Simulation summary

HSE run on Mn2AgSnSe4 (I-42m) finished: largest spin moment on one atom = 4.347 μB
GGA-PBEsol run on UFeAs2(100) (P4/nmm), 5.9 Å thin film (remark: doubtful) finished: largest spin moment on one atom = 1.431 μB
HSE06+D3(BJ) run on triclinic AgCN4H4 (P-1), neutral N-on-Ag antisite, 40 atoms per supercell (remark: doubtful: differences from other cells or methods may come from unequal k-meshes, smearings or other settings) finished: largest spin moment on one atom = 1.009 μB
r²SCAN run on CsVSe2(001) (C2/c), 8.0 Å thin film finished: largest spin moment on one atom = 1.946 μB
HSE run on Ca2MnI6 (R-3), atomically thin sheet, number of layers: 2 finished: largest spin moment on one atom = 4.553 μB
HSE run on CsReCl6, (11-20) film, about 14 Å thick (on the ordered crystal's own axes), with Br for the outermost Cl finished: largest spin moment on one atom = 1.372 μB
HSE run on Rb4IrO4 (C2/m), (010) surface, 12.9 Å film (remark: doubtful: two programs disagree under PBEsol) finished: largest spin moment on one atom = 1.416 μB
r²SCAN run on Rb3NaRu2O8 (P-3m1), V_Ru^0 center, calculated in a cell of 42 atoms (remark: doubtful) finished: largest spin moment on one atom = 1.561 μB
PBEsol+SOC run on Ga2V2O7 (C2/m) finished: largest spin moment on one atom = 0.965 μB, largest orbital moment on one atom, in size = 0.019 μB
r²SCAN run on quadruple perovskite CaCu3Mn4O12 (Im-3), Sb_Mn center, substitution level 1/8 finished: largest spin moment on one atom = 2.910 μB
optB88-vdW run on MnPt3O8 (R-3m), atomically thin sheet, number of layers: 2 (remark: not the ground state) finished: largest spin moment on one atom = 2.731 μB
GGA-PBEsol run on MnPt2Se6, sheet finished: largest spin moment on one atom = 3.000 μB
HISS run on SrMnF6(11-20) (R-3m), 3.6 Å thin film finished: largest spin moment on one atom = 2.688 μB
GGA-PBEsol run on V5O12 (P1) finished: largest spin moment on one atom = 0.425 μB
HSE12s run on GeGaSbSe, Au substituting for Ge in a sheet, 1 in 9 finished: largest spin moment on one atom = 0.164 μB
LDA run on NaYCoWO6 (P21) finished: largest spin moment on one atom = 2.516 μB
HSEsol run on NbFeS5 (P21/m), sheet, 1 layer (remark: doubtful: the cells may be in different spin or electronic states, so their differences needn't come from the stated change) finished: largest spin moment on one atom = 2.330 μB
r²SCAN+rVV10 run on K3NiO2(100) (P42/mnm), 9.0 Å thin film finished: largest spin moment on one atom = 0.855 μB
GAM run on GaAl6Sb7 (R3m), V_Al^0 center (site 5 of 6), calculated in a cell of 42 atoms finished: largest spin moment on one atom = 0.100 μB
LDA run on Na2MnSiSe4 (P-4) finished: largest spin moment on one atom = 4.609 μB
r²SCAN run on AmCl3 (P63/m), (10-10) surface, 12.7 Å film finished: largest spin moment on one atom = 6.029 μB
r²SCAN run on KRb2MoSe4 (I-42m) finished: largest spin moment on one atom = 0.848 μB
vdW-DF-cx run on PbFe2HfO6 (Amm2) (remark: not the ground state) finished: largest spin moment on one atom = 3.961 μB
GGA-PBEsol run on YAlO3 (Pnma), Mo_Al center, substitution level 1/8 (remark: doubtful: differences from other cells or methods may come from unequal k-meshes, smearings or other settings) finished: largest spin moment on one atom = 1.653 μB
r²SCAN run on melilite-type Be2Y2SiO7, Y_i^0 center, calculated in a cell of 48 atoms (remark: doubtful) finished: largest spin moment on one atom = 0.262 μB
r²SCAN run on In4P3Sb (Pmm2), neutral Sb vacancy, 32-atom cell (remark: doubtful: the result may have an error that comes from the set-up or the analysis) finished: largest spin moment on one atom = 0.072 μB
HSE run on PbCuF4 (C2/m), (010) surface, 8.6 Å film finished: largest spin moment on one atom = 0.806 μB
r²SCAN run on MgCu5O8 (I-4m2) (remark: not the ground state) finished: largest spin moment on one atom = 0.983 μB
HSE12 run on Eu2CN2Cl2 (C2/m) finished: largest spin moment on one atom = 6.878 μB
HSE12 run on CsVI3 (P63/mmc), (10-10) surface, 13.8 Å film (remark: not the ground state) finished: largest spin moment on one atom = 2.820 μB
PBEsol+U run on Cu3Nb2O8 (P-1) (remark: not the ground state; doubtful) finished: largest spin moment on one atom = 0.680 μB [experimental value: ordered moment = 0.69 μB (triclinic, polar helicoidal magnetic phase, powder, for Cu, 1.6 K)]
GGA-PBEsol run on Ba2V3O9 (P21), Hf substituting for V (site 3 of 3), 1 in 6 (remark: doubtful: differences from other cells or methods may come from unequal k-meshes, smearings or other settings) finished: largest spin moment on one atom = 0.765 μB